Simulation summary

tetragonal Li2PbF6 (P4_2/mnm) was studied in r2SCAN+rVV10, averaged at 300 K, where its ⟨m_h*⟩ equals 3.82 m₀.

Within our DFT code (PBEsol), ZrO2: monoclinic ZrO2 with 3 O removed, in charge state +1, structure 5a2b0f is found to have a total energy change from the initial state of -0.17 eV.

Within r²SCAN, BiCuMnO6 (P312) is found to have an enthalpy of formation of -1.1 eV atom⁻¹.

ZnTe–CdTe mixed crystal with 40% CdTe and Li impurities at a density of 10^17.25 cm⁻³ (growth conditions: 620 °C, anion share 1) was studied in our DFT code (r2SCAN), where its log10 of the hole concentration in cm⁻³ equals 18.31, its acceptor transition level relative to the VBM equals 0.0467 eV, its log10(compensating charge concentration [cm^-3]) equals 12.51 and its μ − μ_sat equals -0.825 eV.

Within r²SCAN, monoclinic Bi2MgTiO6 (P2_1/c) is found to have an enthalpy of formation of -2.2 eV atom⁻¹.

InP: InP with 2 C and 2 O added, and 1 In and 1 P removed, in charge state −2, structure a9d00f was studied in our DFT code (PBEsol), where its total energy change from the initial state equals 2.43 eV.

HfN/HfO2 (2.1 nm)/SiO2 (0.5 nm) with 3 N in the oxygen plane was studied in our DFT code (r2SCAN), where its threshold voltage equals -0.731 V, its base-10 logarithm of the gate leakage current density equals 0.536 A/cm² and its effective workfunction equals 3.47 eV.

triclinic Pt7ThO16 (P-1) was studied in r²SCAN, where its enthalpy of formation equals -1.0 eV atom⁻¹.

the C point defect in the Al9Ga27N36 host was studied in VASP (PBE), where its transition level referenced to the VBM equals 0.5539 eV, its log₁₀ of the hole capture constant c_p equals -5.39 cm³/s, its temperature of the DLTS peak equals 238 K and its radiative electron capture rate constant equals 1.22 10⁻¹³ cm³/s.

ScTi10As12 (P31m) was studied in r²SCAN, where its enthalpy of formation equals -1.0 eV atom⁻¹.

Within HSE06 with spin-orbit coupling, MoB2P4 (P63mc) is found to have an E_g,dir − E_g (HSE06+SOC) of 0.23 eV and an E_g(HSE06) − E_g(HSE06+SOC) of 0.10 eV.

rhombohedral GaS (R3m) was studied in HSE06+D3, where its enthalpy of formation equals -0.8 eV atom⁻¹. When GaS (P63/mmc) is measured, the formation enthalpy is -46.4 kcal/mol (298 K, combustion calorimetry).

F/Si6/CH3 under 1.5% tensile strain with a hole density of 1.7×10¹³ cm⁻² was studied in VASP (PBE, rigid bands), where its ΔE_g (Stark) equals -49 meV.

Within RPBE harmonic vibrations, Rh3Ge/Rh(111) under −2% strain at 285 °C is found to have a wavenumber of the C–O stretching vibration of CO adsorbed atop of 2032 cm^-1.

Within r²SCAN, rhombohedral Y3ScO6 (R-3) is found to have an enthalpy of formation of -3.9 eV atom⁻¹.

Rb2BaO2 (P-3m1) was studied in r2SCAN+rVV10, where its volume equals 24 Å³/atom.

Within r2SCAN+rVV10, tetragonal La5SbAs4(001) (P4/nmm) is found to have a workfunction of 4.3 eV.

Within r²SCAN, Heusler Co2ZrSn (Fm-3m) is found to have a lowest formation energy of an A_B + B_A antisite defect pair of 2.88 eV.

Within r²SCAN, hexagonal TmRh6P4 (P-6) is found to have an enthalpy of formation of -1.0 eV atom⁻¹.

Within r2SCAN+rVV10, tetragonal ThPt3B (P4mm) is found to have an enthalpy of formation of -1.0 eV atom⁻¹.

Al2O3: α-Al2O3 with 1 Al, 1 F and 2 N added, and 3 O removed, in charge state +2, structure 2ded0c was studied in our DFT code (PBEsol), where its total energy change from the initial state equals -0.11 eV.

Within r²SCAN, tetragonal YBi(PO4)2 (I-4m2) is found to have an enthalpy of formation of -2.7 eV atom⁻¹.

hexagonal ZnTe(10-10) (P6_3mc) was studied in HSE06, with the vacuum from r2SCAN+rVV10, where its HSE06 ionization potential equals 5.58 eV and its electron affinity χ of the lowest-energy surface calculated with HSE06 equals 3.13 eV. Experimentally, ZnTe (F-43m) has an electron affinity of 3.53 eV. Experimentally, ZnTe (phase not stated) has an ionisation energy of 5.76 eV (photothreshold).

The (112) surface of AcPt2Sn2 (I4/mmm) was studied in r²SCAN, where its γ_surf equals 0.8 J/m^2.